r2SCAN predicts that rhombohedral Ba₂MnCrO₆ in R3̄m, No. 166 has a net magnetic moment of 0.1 μB per atom.

diffusion Monte Carlo on cohesion (with LDA's fixed nodes) predicts that rhombohedral Cs₂IBr in R3̄m, No. 166 has a cohesive energy by diffusion Monte Carlo of 3.04 eV per atom.

r2SCAN gives rhombohedral Mg₂Ni₃P in R3̄m, No. 166 a volume of 13 Å³ per atom.

r2SCAN+rVV10 predicts that monoclinic K₃P₇S₁₉ in P2₁, No. 4 has a density of 2.24 g/cm³, an energy above competing phases of 10 meV/atom and a cohesive energy of 3.46 eV/atom.

r2SCAN+rVV10 predicts that cubic KTaF₆ in F4̄3m, No. 216 has a net magnetic moment of 0.0 μB per atom.

r2SCAN predicts that Cs2MgPuO6 in I4/mmm has a volume of 17 Å³ per atom.

When GdOF (R-3m) is measured, the formation enthalpy is -1201 kJ/mol (powder, 298 K, oxide melt drop solution calorimetry). the learned potential PET-OMATPES, at its own relaxed structure and not DFT's predicts that monoclinic GdOF in C2/m, No. 12 has a volume in a learned potential, at its own relaxed structure of 13.84 Å³ per atom, a formation energy in a learned potential, at its own relaxed structures of -4.085 eV per atom and an energy above rivals in a learned potential, at its own relaxed structures of 38 meV per atom.

r2SCAN+U gives monoclinic AgMn₃O₆ in P2/m, No. 10 a largest atomic moment of 3.29 μB, a magnetisation of 0.84 T and a lead of parallel spins over the best other order of 2 meV per magnetic atom.

r2SCAN+rVV10 predicts that orthorhombic Cs₂EuCdSb₂ in Pmc2₁, No. 26 has a formation energy of -0.7 eV per atom.

HSE06 predicts that monoclinic Fr₂TaOF₅ in P2₁/m, No. 11 has a calculated least direct gap of 6.73 eV.

r2SCAN predicts that monoclinic Na₂MnH₂O in Cc, No. 9 has a volume of 12 Å³ per atom.

HSE06 predicts that orthorhombic ReCl₄ in Fdd2, No. 43 has a calculated least direct gap of 2.26 eV.